Calculated properties

1. TiMo [Cmmm], (100) surface, 4.7 Å film: DFT (r2SCAN) (remark: doubtful: it includes the strain energy of another functional's geometry) surface energy per unit area 2.60 J/m²
2. GeSi3(11-20) surface [R3m], H-capped slab of thickness 5.8 Å: DFT (PBE) calculated min. direct gap 1.513 eV
3. YIrCoSi2 [I-4m2]: PET-OMat-S (machine-learned potential) bulk elastic modulus 158 GPa
4. RhCoAl2 [P4/mmm], neutral Al-on-Rh antisite, 32-atom cell, from the pure elements: PET-OMat-S (machine-learned potential) formation energy E_f 2.42 eV
5. HfTiSiGe [P1], Va_Ge^{0} (next to 3 Hf, 2 Si and 4 Ti), cell size N_atoms = 32: DFT (PBEsol) density of electronic states g(E) within roughly 0.4 eV on either side of the Fermi level 0.496 states/eV per atom
6. GaScAlBN4 [Aem2]: rev-vdW-DF2 (remark: doubtful: it includes the strain energy of another functional's geometry) alloy formation enthalpy from the Aem2 parent compounds GaAl2BN4 and GaSc2BN4 51.75 meV/atom
7. Ti2CoAl3 [P4mm]: DFT (PBEsol) bulk elastic modulus 127 GPa
8. B1 strontium telluride(110) surface, d_slab = 11.7 Å: DFT (PBE) EA 2.62 eV; vs expt.: SrTe (Fm-3m): electron affinity = 2.4 eV (temperature dependence of conductivity and thermionic emission)
9. WMoS3Se [P3m1], Nb_W (site 1 of 2), 1/6 substitution: PBE+D3(BJ) substitutional energy -0.65 eV
10. WMoS4 [P-6m2], As substituting for S (next to 3 W), under -3% of biaxial strain in the (0001) plane, 6.25% As: PBE+D3(BJ) calculated largest gap near E_F 0.764 eV, calculated energy of the lowest unoccupied state relative to the highest occupied state 0.000 eV; vs expt.: undoped WMoS4 (alloy, P63/mmc): band gap = 1.4 eV (photoluminescence at ambient conditions)
11. cubic BAs [F-43m], Sn substituting for As, 1 in 27: optB88-vdW (remark: doubtful) net magnetic moment of the simulation cell (spin only) 0.001 μB, maximum site-projected spin moment 0.000 μB
12. Ti2CSi [Imm2]: DFT (PBEsol) calculated electronic band gap 0.00 eV
13. InAlO3(010) surface [Cc], d_slab = 12.3 Å: PBEsol+D3(BJ) EA 4.52 eV
14. Janus PtSSe [P3m1], sheet, 4 layers: DFT (LDA) (remark: doubtful) density of electronic states g(E) within roughly 0.2 eV on either side of the Fermi level 0.175 states/eV per atom
15. In6SbAs2P3(10-10) surface [P31m], d_slab = 13.0 Å: DFT (PBE) calculated min. direct gap 0.737 eV
16. silicon: DFT (r2SCAN) lattice parameter a 5.449 Å, mass per unit volume 2.306 g/cc, mean nearest-neighbour (NN) spacing 2.360 Å, minimum pair distance r_min (H atoms omitted) 2.360 Å; vs expt.: a = 5.43 Å (face-centred cubic), density = 2.33 g/cm³ (bulk)
17. Si4Ge3Sn [P3m1], Bi substituting for Sn, 1 in 4: GFN1-xTB (tight binding) density of electronic states g(E) within roughly 0.4 eV on either side of the Fermi level 0.192 states/eV per atom
18. WAu7 [Im-3m]: PET-OMat-S (machine-learned potential) (remark: doubtful: the cell and its end members may not have kept one structure) ΔH_mix from the Im-3m end members W and Au 368.3 meV/atom
19. BaTeS2(100) surface [P-421m], d_slab = 14.4 Å: DFT (PBE) E_vac − E_VBM 5.20 eV
20. In3PAs2(11-20) surface [P3m1], d_slab = 8.6 Å: DFT (LDA) calculated min. direct gap 0.924 eV; vs expt.: bulk In3PAs2 (alloy, F-43m): band gap = 0.7 eV (0 K, transmission edge and photoluminescence)
21. stishovite (silica), Va_O^{0}, cell size N_atoms = 24: DFT (PBEsol) mean outward displacement of first-shell atoms from the defect site -0.051 Å, maximum atomic displacement in the host lattice 0.080 Å
22. Mo3Fe3N [Fd-3m], Va_Fe^{0} (6-fold site), cell size N_atoms = 28: r²SCAN+rVV10 (remark: not the ground state) density of electronic states g(E) within roughly 0.4 eV on either side of the Fermi level 0.738 states/eV per atom, spin polarization around the Fermi energy 6.34 %, net magnetic moment of the simulation cell (spin only) 28.26 μB, maximum site-projected spin moment 2.647 μB
23. InAl3O6 [R3]: MACE-MPA-0+D3(BJ) (machine-learned potential) bulk elastic modulus 212 GPa
24. TiNb3C2N2 [P-6m2]: DFT (PBE) lattice parameter a 3.039 Å, c-axis length 10.73 Å, mass per unit volume 7.327 g/cc, mean nearest-neighbour (NN) spacing 2.187 Å, shortest interatomic distance d_min 2.164 Å